Crystal, Symmetry, System, Method, Remark, Result, experiment
rhombohedral Ga3Al2P2Sb3, "R3m, #160", "neutral Ga_Al (next to 3 P and 1 Sb), 30 atoms/cell", MS1, -, density of states within about 0.4 eV of the Fermi level 0.035 states/eV per atom, -
(001) monoclinic Sc3Ir2Ga4 surface, "C2/m, #12", 13.9-Å-thick slab, GGA-PBEsol, -, surface energy 1.52 J/m2, -
tetragonal NbAlCo2, "I-4m2, #119", -, HSE, -, density of states within about 0.4 eV of the Fermi level 0.505 states/eV per atom, -
rhombohedral Sc2IrNi3, "R-3m, #166", "neutral v_Ir, 24-atom simulation cell, with respect to the elemental phases", DFT-LDA, doubtful: it includes the strain energy of another functional's geometry, formation energy 3.71 eV, -
tetragonal RuIrO4, "I4_1md, #109", -, MACE-MPA-0 (machine-learned potential), -, transverse speed of sound in a polycrystal 3.023 km/s; elastic Debye temperature 454.8 K, -
cubic CrFeCoGa, "F-43m, #216", -, GGA-PBEsol, -, elastic constant C12 209.0 GPa; elastic constant C44 125.9 GPa; largest spin moment on one atom 1.444 μB; Poisson's ratio (Hill average) 0.371, -
tetragonal Rh3CuGa4, "I4/mmm, #139", -, GGA-PBEsol, -, elastic constant C33 208.9 GPa; elastic constant C44 79.58 GPa; Poisson's ratio (Hill average) 0.346; longitudinal speed of sound in a polycrystal 5.081 km/s; transverse speed of sound in a polycrystal 2.463 km/s; elastic Debye temperature 346.3 K, -
hexagonal MnCuGa, "P-62m, #189", -, r²SCAN, -, lattice constant a 7.070 Å; lattice constant c 2.817 Å; density 7.689 g/cm³; mean distance to the nearest neighbour 2.534 Å; shortest distance between two atoms 2.490 Å, -
YPt2Zn, P4/mmm, "neutral Zn-on-Y antisite, 32-atom cell, from the pure elements", GGA-PBEsol, -, formation energy 2.01 eV, -
wurtzstannite Cu2HgGeS4, -, "Sn_Ge, 1 out of 4", r²SCAN, -, computed widest gap near the Fermi level 0.273 eV; computed gap between filled and empty levels 0.273 eV, "undoped Cu2HgGeS4 (high-temperature orthorhombic, Pmn21): band gap 1.6 eV"
(11-20) trigonal Hf2S surface, "P-3m1, #164", 8.5-Å-thick slab, PET-OMat-S (machine-learned potential), -, surface energy 1.66 J/m2, -
rhombohedral Ti4Ir2Co, "R-3m, #166", -, GGA-PBEsol, -, net magnetic moment 0.05 μB/atom, -
monoclinic K2TeBr6, "P2_1/c, #14", -, TPSS, -, computed widest gap near the Fermi level 2.543 eV; computed gap between filled and empty levels 2.543 eV, optical gap 2.17 eV (optical)
triclinic V9Se8, "P1, #1", -, DFT-LDA, doubtful: it includes the strain energy of another functional's geometry, formation energy -0.71 eV/atom, -
monoclinic Zr5P2Se4, "C2/m, #12", -, DFT-LDA, -, density of states within about 0.4 eV of the Fermi level 0.376 states/eV per atom, -
monoclinic BiSbSe2Cl2, "Pm, #6", -, MACE-MPA-0+D3(BJ) (machine-learned potential), -, bulk modulus 16 GPa, -